First-principles data

With DFT (PBEsol), we obtain for NaCrSe2 (R-3m) (+1.5% uniaxial strain parallel to [1-100]) a total magnetic moment per atom of 0.75 μB/atom. When unstrained NaCrSe2 (R-3m) is measured, the saturation moment per atom is 0.75 μB (single crystal, in a saturating field, 2 K, SQUID magnetometry).